Calculations on orthorhombic As₆Ca₅Ga₂ [Pbam, No. 55] ((100) biaxial strain, ε = +2.4%) with r2SCAN meta-GGA yield a volume of 24.9 Å³/atom. When unstrained As6Ca5Ga2 (Pbam) is measured, the volume is 23.90 Å³/atom (diffraction). With rev-vdW-DF2, we obtain for rhombohedral AsBGaSb [R3m, No. 160] a volume of 20.2 Å³/atom. With DFT (PBEsol), we obtain for trigonal NTi₂ [P-3m1, No. 164] a formation energy of -1.43 eV/atom. As measured, NTi2 (P42/mnm) has a formation enthalpy of -397.4 kJ/mol (handbook value quoted as experimental). With PBE0@PBE, we obtain for hexagonal SeTeW [P-6m2, No. 187] (+3% (0001) biaxial strain, out-of-plane dimension fixed) a computed band gap of 1.45 eV.